DFT results

## C2FNO [P-1, triclinic]
r2SCAN+D3(BJ)-ATM results
remark: doubtful
hole mass (harmonic mean over directions): 7.434 m_e

## Al2SeS [P2/m, monoclinic]
revTPSS results
remark: doubtful: it includes the strain energy of another functional's geometry
formation energy: -0.71 eV/atom

## ZnPt3V2 [P4/mmm, tetragonal], -1.5% uniaxial strain parallel to [001]
HSE06 results
computed band gap: 0.00 eV

## Ni8CrV [P4/m, tetragonal]
mBEEF results
density of states within about 0.2 eV of the Fermi level: 1.176 states/eV per atom

## BiPb2Sr [P4/mmm, tetragonal], (110) in-plane biaxial strain of +1.6%, no out-of-plane cell relaxation
PBEsol results
remark: doubtful
density of states within about 0.2 eV of the Fermi level: 0.570 states/eV per atom

## Al3Ir2Mg [P4/mmm, tetragonal]
HSEsol results
computed band gap: 0.00 eV

## CsCl-type KH [Pm-3m, cubic]
PBEsol results
computed smallest direct gap: 3.418 eV

## NiAg4 [Fmmm, orthorhombic]
EAM (force field) results
volume: 16.1 Å³/atom

## Ga5NPAs3 [Cm, monoclinic]
evGW0@r2SCAN results
computed band gap: 0.83 eV

## Hg4MgSe5 [I-4, tetragonal]
PBEsol results
volume: 28.3 Å³/atom

## Al4P3As [P-4m2]
OFR2 results
hole mass (harmonic mean over directions): 0.356 m_e

## Cs2ZrBr5Cl [Cm]
PBEsol results
formation energy: -1.86 eV/atom

## AgAuSr2 [P4/mmm, tetragonal]
r2SCAN results
density of states within about 0.2 eV of the Fermi level: 0.694 states/eV per atom
mean Fermi velocity: 5.493 10⁵ m/s
Drude plasma energy (mean over directions): 5.490 eV
Drude plasma energy (in the basal plane): 5.422 eV
Drude plasma energy (along c): 5.625 eV
resistivity times mean free path, ρλ (mean over directions): 12.03 10⁻¹⁶ Ω m²

## Pd2Si [I4/mmm, tetragonal]
vdW-DF2 results
remark: without LO-TO splitting
highest zone-center phonon: 245 cm-1

## Y3AsBi2 [P-3m1, trigonal]
MACE-MPA-0 (machine-learned potential) results
volume: 29.3 Å³/atom

## Zn3Cu2Pt [P4/mmm, tetragonal]
PET-MAD-S 1.6 (machine-learned potential) results
shear modulus (Hill average): 37.69 GPa
Young's modulus (Hill average): 102.8 GPa
elastic constant C11: 165.6 GPa
elastic constant C12: 111.1 GPa
elastic constant C13: 123.8 GPa
elastic constant C33: 122.8 GPa

## N2H8AtCl [F-43m]
PBEsol results
volume: 11.7 Å³/atom

## Ga3AgSr [I4mm, tetragonal]
rSCAN results
density of states within about 0.2 eV of the Fermi level: 0.325 states/eV per atom

## Ga3AlTeSe2S [Pm, monoclinic]
MS2 results
remark: doubtful: it includes the strain energy of another functional's geometry
energy of mixing from Ga4TeSe2S and Al4TeSe2S in the Pm structure: 7.500 meV/atom

## ScZrRuCo [P4mm]
r2SCAN results
lattice constant a: 3.205 Å
lattice constant c: 6.311 Å
density: 7.588 g/cm³
mean distance to the nearest neighbour: 2.746 Å
mean distance from Ru to its 14 nearest neighbours: 2.952 Å

## CaZn3Se4 [Pm]
evGW@r2SCAN results
computed smallest direct gap: 3.016 eV

## Ra2SrS3 [Immm]
r2SCAN+rVV10 results
remark: doubtful
hole mass (harmonic mean over directions): 0.744 m_e

## W2MoB6 [R-3m, rhombohedral]
RPA@r2SCAN results
remark: doubtful: the cell and its end members may not have kept one structure
energy of mixing from MoB2 and WB2 in the P6/mmm structure: -2.630 meV/atom

## AlSc3GeO8 [Cm, monoclinic]
PBEsol results
static dielectric constant: 14.3

## luzonite Cu3AsS4
HSE06 results
remark: doubtful
computed smallest direct gap: 0.863 eV
experimental value: band gap 1.2 eV

## Al5As3Sb2 [R3m, rhombohedral]
r2SCAN results
volume: 25.4 Å³/atom

## Ga3AlAg6Ca2 [P-6m2, hexagonal]
PET-OMat-S (machine-learned potential) results
formation energy: -0.25 eV/atom

## InZnTiHf [P4mm, tetragonal]
HSE06 results
lowest optical phonon at the zone centre (negative if imaginary): 96.63 cm⁻¹

## SnInRu2 [P4/mmm, tetragonal]
LAK results
density of states within about 0.2 eV of the Fermi level: 0.333 states/eV per atom

## GaAgSe2O8 [C2/m, monoclinic]
PET-MAD-S 1.6 (machine-learned potential) results
remark: without LO-TO splitting
highest zone-center phonon: 950 cm-1

## Y3AgAuIn [I4/mmm]
PBEsol results
density of states within about 0.4 eV of the Fermi level: 0.764 states/eV per atom
shear modulus (Hill average): 32.62 GPa
Young's modulus (Hill average): 85.86 GPa
highest zone-centre vibration of the computed cell: 176.7 cm⁻¹
energy of mixing from Y3Ag2In and Y3Au2In in the P4/mmm structure: -3.238 meV/atom
Poisson's ratio (Hill average): 0.316

## InGaAl2Sb2As2 [Cm], +3.6% uniaxial strain along [010]
r2SCAN results
lowest optical phonon at the zone centre (negative if imaginary): 44.48 cm⁻¹